{"compound": "GaGe2Sb", "space_group": "I-42d", "system": "external pressure of 6 GPa", "method": "r2SCAN", "remark": "without LO-TO splitting", "highest-frequency Γ mode without LO–TO splitting [1/cm]": 309}
{"compound": "BeHg4S4Se", "space_group": "R3m", "method": "MACE-MPA-0 (machine-learned potential)", "remark": "without LO-TO splitting", "highest-frequency Γ mode without LO–TO splitting [1/cm]": 542}
{"compound": "NbPt", "space_group": "P4/mmm", "method": "HISS", "remark": "without LO-TO splitting", "highest-frequency Γ mode without LO–TO splitting [1/cm]": 201}
{"compound": "PbInN", "space_group": "P4/nmm", "method": "PBEsol", "remark": "without LO-TO splitting", "highest-frequency Γ mode without LO–TO splitting [1/cm]": 517}
{"compound": "YInSc2B2N6", "space_group": "Cm", "method": "PBEsol", "remark": "without LO-TO splitting", "highest-frequency Γ mode without LO–TO splitting [1/cm]": 1360}
{"compound": "baddeleyite-type TiO2", "space_group": "P21/c", "system": "+3% shear strain between [100] and [010]", "lab value": "unstrained TiO2 (rutile, P42/mnm): highest zone-centre phonon = 826 cm⁻¹ (Raman-active B2g mode)", "method": "PBEsol", "remark": "without LO-TO splitting", "highest-frequency Γ mode without LO–TO splitting [1/cm]": 784}
{"compound": "BaRh2O6", "space_group": "P-31m", "system": "in the CaRh2O6 lattice", "method": "HSE06", "remark": "without LO-TO splitting", "highest-frequency Γ mode without LO–TO splitting [1/cm]": 750}
{"compound": "BaPd", "space_group": "P63/mmc", "method": "MACE-MPA-0 (machine-learned potential)", "remark": "without LO-TO splitting", "highest-frequency Γ mode without LO–TO splitting [1/cm]": 135}
{"compound": "N2O", "space_group": "Pnma", "system": "at 1 GPa", "method": "PET-OMAD-S+D3(BJ) (machine-learned potential)", "remark": "without LO-TO splitting", "highest-frequency Γ mode without LO–TO splitting [1/cm]": 2345}
{"compound": "CrMoSi4C6", "space_group": "P3m1", "method": "PBEsol", "remark": "without LO-TO splitting", "highest-frequency Γ mode without LO–TO splitting [1/cm]": 796}
{"compound": "W2AuPd3", "space_group": "Pmm2", "system": "+0.8% [001] uniaxial strain", "method": "EAM (force field)", "remark": "without LO-TO splitting", "highest-frequency Γ mode without LO–TO splitting [1/cm]": 175}
{"compound": "Ca2MgO3", "space_group": "Immm", "method": "r2SCAN", "remark": "without LO-TO splitting", "highest-frequency Γ mode without LO–TO splitting [1/cm]": 480}
{"compound": "SrV2PdO8", "space_group": "P-3", "method": "PBEsol", "remark": "without LO-TO splitting", "highest-frequency Γ mode without LO–TO splitting [1/cm]": 948}
{"compound": "Hg4SSeTe2", "space_group": "P-42m", "method": "r2SCAN", "remark": "without LO-TO splitting", "highest-frequency Γ mode without LO–TO splitting [1/cm]": 220}
{"compound": "IF3", "space_group": "Cmc21", "system": "external pressure of 1 GPa", "method": "r²SCAN+D3(BJ)", "remark": "without LO-TO splitting", "highest-frequency Γ mode without LO–TO splitting [1/cm]": 609}
{"compound": "ZrPdSn", "space_group": "P63mc", "method": "MACE-MPA-0 (machine-learned potential)", "remark": "without LO-TO splitting", "highest-frequency Γ mode without LO–TO splitting [1/cm]": 187}
{"compound": "InTaO4", "space_group": "Cmmm", "lab value": "InTaO4 (P2/c): highest zone-centre phonon = 829 cm⁻¹ (powder, Raman scattering)", "method": "r²SCAN+D3(BJ)-ATM", "remark": "without LO-TO splitting", "highest-frequency Γ mode without LO–TO splitting [1/cm]": 817}
{"compound": "D03 Fe3Ge", "system": "(110) in-plane biaxial strain of +3%", "method": "HSE06", "remark": "doubtful: the cells may be in different spin or electronic states, so their differences needn't come from the stated change; without LO-TO splitting", "highest-frequency Γ mode without LO–TO splitting [1/cm]": 300}
{"compound": "Sc2TeSe3", "space_group": "P1", "system": "-4.5% biaxial strain in the (010) plane", "method": "PBEsol", "remark": "without LO-TO splitting", "highest-frequency Γ mode without LO–TO splitting [1/cm]": 290}
{"compound": "Sn2SSe", "space_group": "I41/amd", "system": "in the Pb2SSe lattice", "method": "PBEsol", "remark": "without LO-TO splitting", "highest-frequency Γ mode without LO–TO splitting [1/cm]": 146}
{"compound": "CaY2InS", "space_group": "P4/mmm", "method": "WC", "remark": "without LO-TO splitting", "highest-frequency Γ mode without LO–TO splitting [1/cm]": 442}
{"compound": "MgCd2HgTe4", "space_group": "P-42m", "method": "r2SCAN", "remark": "without LO-TO splitting", "highest-frequency Γ mode without LO–TO splitting [1/cm]": 246}
{"compound": "Na2LaTlI6", "space_group": "R3", "system": "external pressure of 1 GPa", "method": "r2SCAN", "remark": "without LO-TO splitting", "highest-frequency Γ mode without LO–TO splitting [1/cm]": 159}
{"compound": "SnCuGe", "space_group": "F-43m", "method": "SOGGA", "remark": "without LO-TO splitting", "highest-frequency Γ mode without LO–TO splitting [1/cm]": 159}
{"compound": "Al5P3AsSb", "space_group": "R3m", "method": "MACE-MPA-0 (machine-learned potential)", "remark": "without LO-TO splitting", "highest-frequency Γ mode without LO–TO splitting [1/cm]": 441}
{"compound": "TiPt2S3Se3", "space_group": "Cm", "system": "(001) in-plane biaxial strain of -1.5%", "method": "rVV10", "remark": "without LO-TO splitting", "highest-frequency Γ mode without LO–TO splitting [1/cm]": 385}
{"compound": "Sr2PbS4", "space_group": "P21/m", "system": "in the Sr2GeS4 lattice", "method": "r2SCAN", "remark": "without LO-TO splitting", "highest-frequency Γ mode without LO–TO splitting [1/cm]": 368}
{"compound": "Ta6MoRh", "space_group": "Cmmm", "method": "SevenNet-l3i5 (machine-learned potential)", "remark": "without LO-TO splitting", "highest-frequency Γ mode without LO–TO splitting [1/cm]": 180}
{"compound": "WTaTiC3", "space_group": "P-6", "method": "BEEF-vdW", "remark": "without LO-TO splitting", "highest-frequency Γ mode without LO–TO splitting [1/cm]": 657}
{"compound": "YTiNbIr2", "space_group": "I-4m2", "method": "PET-OMat-S (machine-learned potential)", "remark": "without LO-TO splitting", "highest-frequency Γ mode without LO–TO splitting [1/cm]": 274}
{"compound": "Y3RuZn2", "space_group": "P4/mmm", "method": "optB88-vdW", "remark": "without LO-TO splitting", "highest-frequency Γ mode without LO–TO splitting [1/cm]": 192}
{"compound": "RbKBaSrCl6", "space_group": "R3", "method": "r2SCAN", "remark": "without LO-TO splitting", "highest-frequency Γ mode without LO–TO splitting [1/cm]": 222}